We ran PBEsol on delafossite ScAgO₂ (space group R3̄m, No. 166) and found that its calculated band gap is 2.16 eV. Measurements on ScAgO2 (R-3m) find an optical gap of 3.8 eV (powder, diffuse reflectance).
When a 2D sheet of Li₂OsCl₆ (space group R3̄, No. 148) (2 layers) is calculated with HSE06 (remark: doubtful), the calculated band gap is 1.34 eV.
We ran optB88-vdW on the (001) surface of Au3Cu2 (space group C2/m) (13.4 Å film) (remark: doubtful: it includes the strain energy of another functional's geometry) and found that its surface energy is 1.30 J/m². Experiment gives Cu0.4Au0.6 (alloy) a mean surface energy of 0.91 J/m² (1123 K).
When neutral interstitial argon in HfPt₄In (space group P2₁/m, No. 11) (24-atom cell, from the pure elements) is calculated with HSE06 (remark: doubtful: it includes the strain energy of another functional's geometry), the defect formation energy is 6.00 eV.
We ran rVV10 on an antimony-on-arsenic substitution in U₃As₄ (space group I4̄3d, No. 220) (1 in 16) (remark: doubtful: it includes the strain energy of another functional's geometry) and found that its substitution energy is 1.05 eV.
We ran r2SCAN on the (110) manganese aluminum surface (space group Pm3̄m, No. 221) (18.5 Å film) and found that its work function is 4.42 eV.
We ran vdW-DF-cx on a neutral fluorine vacancy (next to 1 Ga) in Ag₂CrGaF₈ (space group Cmmm, No. 65) (24-atom cell) (remark: doubtful: the moment doesn't fit the electron count, so bands are partly filled on this k-mesh) and found that its net spin moment of the cell is 6.259 μB and its largest spin moment on one atom is 2.754 μB.
When the (100) surface of Pd8InAl2 (space group C2/m) (6.4 Å film) is calculated with HSE06, the density of states within about 0.2 eV of the Fermi level is 0.328 states/eV per atom.